| Formula | Symmetry | Case | observed | Functional | Remark | B_0 [GPa] |
|---|---|---|---|---|---|---|
| C15 Al2Ce | - | - | bulk modulus = 63 GPa (C15 Laves, powder, 298 K, methanol-ethanol medium, high-pressure XRD) | PBE | - | 72 |
| B2 YMg | Pm-3m | - | bulk modulus = 42 GPa (Voigt average from measured stiffnesses) | r2SCAN+D3 | - | 45 |
| CHf2Sn MAX phase | - | - | bulk modulus = 169 GPa (MAX phase) | PBE0 | - | 148 |
| A15 Mo3Si | - | - | - | HSEsol | - | 295 |
| Bi12GeO20 | I23 | - | bulk modulus = 63 GPa (powder, synchrotron X-ray diffraction under pressure) | LAK | - | 58 |
| H2Mg7O16Si4 | C2 | - | Mg1.75SiH0.5O4 (alloy, hydrous wadsleyite, Imma): bulk modulus = 153 GPa (single crystal, isothermal, K' fixed at 4, high-pressure X-ray diffraction) | r2SCAN, Reuss's bound at 300 K | - | 138 |
| Zr2InC MAX phase | P63/mmc | - | bulk modulus = 127 GPa (MAX phase) | rVV10 | - | 117 |
| portlandite (CaH2O2) | - | - | bulk modulus = 33 GPa | LAK, Reuss's bound, as under hydrostatic pressure | - | 41 |
| hcp Zn | P63/mmc | - | bulk modulus = 60 GPa | r2SCAN | - | 74 |
| CaZn2 | Imma | - | - | vdW-DF-cx | - | 51 |
| body-centered orthorhombic BeH2 | - | - | - | BLYP | - | 19 |
| hcp Cd | - | - | bulk modulus = 46.7 GPa (hcp) | HSEsol | - | 59 |
| BiMn2O5 | Pbam | - | bulk modulus = 138 GPa (synchrotron powder XRD in diamond anvil cell) | PBE0 | - | 141 |
| MgAgAs-type ErPdSb | - | - | - | vdW-DF3-opt2 | - | 98 |
| dimorphite (As4S3) | - | - | bulk modulus = 17 GPa (dimorphite, static compression) | r2SCANh | - | 6 |
| rock-salt LaS | Fm-3m | - | bulk modulus = 83 GPa (fcc) | HSE06 | - | 87 |
| B3 AlSb | - | - | bulk modulus = 58.2 GPa (zincblende) | vdW-DF2 | - | 41 |
| 1T-S2Sn | - | - | bulk modulus = 29 GPa (berndtite, single crystal, isothermal, linear P-V fit to 5 GPa, static compression) | SCAN | - | 30 |
| rutile ZnF2 | P42/mnm | - | bulk modulus = 105 GPa | revPBE+D3 | - | 97 |
| B4W | P63/mmc | - | B4W (hexagonal hP10, P63/mmc): bulk modulus = 262.5 GPa (single crystal, 295 K, single-crystal X-ray diffraction under pressure to 54 GPa) | HSE06 | - | 316 |
| TmPO4 | I41/amd | - | bulk modulus = 144 GPa (zircon, 300 K, high-pressure XRD) | RPBE | - | 124 |
| Bi2PbS4 | Pnma | - | bulk modulus = 43.9 GPa (galenobismutite, single crystal, single-crystal X-ray diffraction) | revPBE | it relaxed far from the starting structure | 22 |
| NaClO3 | P213 | - | bulk modulus = 25.9 GPa (single crystal, 298 K, from single-crystal elastic constants) | vdW-DF-cx | - | 25 |
| rock-salt AgBr | Fm-3m | on the r2SCAN structure | bulk modulus = 40.6 GPa | AFQMC, under hydrostatic pressure | in a supercell of 8 atoms, carried to the infinite crystal by the RPA | 49 |